Task: estimate the SevenNet-0 (machine-learned potential) result for hexagonal Al3Ti4 (space group P6/mmm) (uniaxial strain ∥ [11-20]: +1%).
Answer: energy relative to the unstrained cell 0.445 meV/atom and uniaxial stress, positive in tension 0.865 GPa

Q: What does mBJ give for tetragonal ZnBe4Te5 (space group I-4m2)?
A: The hole mass (harmonic mean over directions) is 0.371 m_e.

Task: estimate the rVV10 result for C6H6BIO2 (space group P-1).
Answer: volume 12 Å³/atom
As measured, it has a volume of 12.37 Å³/atom (193 K, diffraction).

Task: estimate the PET-OMat-S (machine-learned potential) result for orthorhombic Ni3Co4Pt (space group Pmm2) (+2% (010) biaxial strain).
Answer: volume 12 Å³/atom

Q: What does LDA give for tetragonal NiPt2Fe (space group P4/mmm) (+6.75% shear deformation between [110] and [001])?
A: The density of states within about 0.2 eV of the Fermi level is 1.075 states/eV per atom, the mean Fermi velocity is 2.903 10⁵ m/s, the spin polarisation near the Fermi level is -49.48 %, the largest spin moment on one atom is 2.920 μB, the energy relative to the unstrained cell is 25.05 meV/atom and the shear stress is 9.217 GPa.

Task: estimate the r2SCAN result for rhombohedral WNb2HfC4 (space group R3m).
Answer: density 10.98 g/cm³, mean distance to the nearest neighbour 2.227 Å, lattice constant a 3.171 Å, lattice constant c 31.06 Å and mean distance from the Hf site to its 6 nearest neighbours 2.283 Å

Q: What does PET-OMat-S (machine-learned potential) give for orthorhombic CoCr2B2 (space group Immm)?
A: The lowest optical phonon at the zone centre (negative if imaginary) is 213.9 cm⁻¹.

Task: estimate the SOGGA result for tetragonal Sc5Sb4Te (space group I4/m).
Answer: volume 24 Å³/atom